First-principles data

Formula & Space group & expt. & Theory & Cell volume per atom [Å³ per atom] \\
\hline
Li4Ca2Cu6As4S13 & I-42m & - & HSE & 22 \\
Li2BeZnGa2As4 & P-4m2 & - & r²SCAN+rVV10 & 18 \\
Be$_2$VC$_2$ & P$\bar{3}$m1 & - & r²SCAN & 8 \\
NiAs-type MnSb & P6$_3$/mmc & volume 21.26 Å³/atom (diffraction) & r²SCAN & 22 \\
SnIn$_2$HgP$_4$ & I$\bar{4}$2m & - & r²SCAN+rVV10 & 25 \\
Ta$_2$CCl & R$\bar{3}$m & - & r²SCAN & 15 \\
LaIrSi-type PtBaAs & - & - & r²SCAN & 26 \\
InBa$_2$As$_2$F & P2$_1$2$_1$2$_1$ & - & r²SCAN+rVV10 & 28 \\